Simulation summary

Calculations on CuMn in P4/mmm with optB88-vdW yield a density of electronic states g(E) within roughly 0.4 eV on either side of the Fermi level of 0.781 states/eV per atom and a maximum site-projected spin moment of 3.299 Bohr magnetons.
Calculations on YMgB4 in P6/mmm (2 + 2 superlattice) with r2SCAN+SOC yield a density of electronic states g(E) within roughly 0.4 eV on either side of the Fermi level of 0.276 states/eV per atom.
Calculations on SnSTe in F-43m with vdW-DF-C09 yield a density of electronic states g(E) within roughly 0.4 eV on either side of the Fermi level of 0.333 states/eV per atom.
With r2SCAN+SOC, we obtain for C3SSe2Y6 in C2/m (under 4.5 GPa) a density of electronic states g(E) within roughly 0.4 eV on either side of the Fermi level of 0.074 states/eV per atom.
Calculations on FeTaTe3 in P21/m with DFT (r2SCAN) yield a density of electronic states g(E) within roughly 0.4 eV on either side of the Fermi level of 0.510 states/eV per atom, a spin polarisation in the vicinity of the Fermi level of -35.41 % and a maximum site-projected spin moment of 2.692 Bohr magnetons.
Measurements on CrSe (P63/mmc) find an ordered moment of 2.9 μB (powder, for Cr, in the basal plane, neutron diffraction). Calculations on CrSe in P63/mmc with hybrid DFT (HSE06) yield a density of electronic states g(E) within roughly 0.4 eV on either side of the Fermi level of 0.313 states/eV per atom, a spin polarisation in the vicinity of the Fermi level of 99.96 % and a maximum site-projected spin moment of 3.927 Bohr magnetons.
Calculations on HfTa2Nb3C6 in P4mm with DFT-PBEsol yield a density of electronic states g(E) within roughly 0.4 eV on either side of the Fermi level of 0.334 states/eV per atom, a G_VRH of 224.8 GPa, a Young's modulus (Voigt–Reuss–Hill average) of 544.9 GPa, an elastic constant C11 of 596.0 GPa, an elastic constant C12 of 233.3 GPa and an elastic constant C13 of 113.2 GPa.
With SG4, we obtain for Ag4Pd2Pt3 in Fmm2 a density of electronic states g(E) within roughly 0.4 eV on either side of the Fermi level of 0.780 states/eV per atom and a ΔE_mix vs. I4/mmm Pd5Ag4 and I4/mmm Pt5Ag4 of 3.991 meV per atom.
Calculations on CoNi3Ga4Ge4 in I-42m with DFT-PBEsol yield a density of electronic states g(E) within roughly 0.4 eV on either side of the Fermi level of 0.493 states/eV per atom.
With DFT (r2SCAN), we obtain for CrMoTi in Imma a density of electronic states g(E) within roughly 0.4 eV on either side of the Fermi level of 0.640 states/eV per atom, a maximum zone-centre vibrational frequency of the computational cell of 385.9 1/cm and a ΔE_mix vs. Fd-3m TiCr2 and Fd-3m TiMo2 of 28.02 meV per atom.
Calculations on ordered Ba1.5Sr0.5PtI in Pm with WC yield a density of electronic states g(E) within roughly 0.4 eV on either side of the Fermi level of 0.467 states/eV per atom.
Calculations on GePW2 in Cmm2 with r2SCAN+rVV10 yield a density of electronic states g(E) within roughly 0.4 eV on either side of the Fermi level of 0.329 states/eV per atom.